Computed values

We ran an optimally tuned hybrid with spin-orbit coupling on Ba3O7Ti2 (Fmm2) and found that its calculated band gap Eg is 4.27 eV. We ran HSE06 on Cs2HgSe2 (Pbam) and found that its calculated band gap Eg is 2.85 eV. In the lab, it shows an optical gap of 3.0 eV (at an unstated temperature, by diffuse reflectance, on a powder). When epsilon-NNb (P63/mmc) is calculated with r2SCAN, the calculated band gap Eg is 0.00 eV. Measurements on NNb (Fm-3m) find a band gap of 0 eV (a metal, no gap). When BiO3Sc (R3c) is calculated with HSE06, the calculated band gap Eg is 4.29 eV. When Ag3BaF6 (Cmmm) is calculated with HSE06, the calculated band gap Eg is 1.25 eV. When NaCl-type ILi is calculated with HSE06, the calculated band gap Eg is 5.27 eV. In the lab, it shows a band gap of 6.1 eV (rock salt, mostly low-temperature values). We ran HSE06 on ordered ZnSnAs1.5P0.5 (C2) and found that its calculated band gap Eg is 0.97 eV. When antifluorite Na2O is calculated with r²SCANh, the calculated band gap Eg is 3.41 eV. We ran HSE06 on CdAl4P4Se (R3m) and found that its calculated band gap Eg is 2.26 eV. When BeC2Nb4 (Cmcm) is calculated with r2SCAN, the calculated band gap Eg is 0.00 eV. When Al2CoO4 (Fd-3m) is calculated with HSE06, the calculated band gap Eg is 5.10 eV. In the lab, Al2CoO4 (Fd-3m) shows a band gap of 3.9 eV (powder, nanostructure, diffuse reflectance). When tetragonal BaO2 is calculated with HSE06, the calculated band gap Eg is 3.82 eV.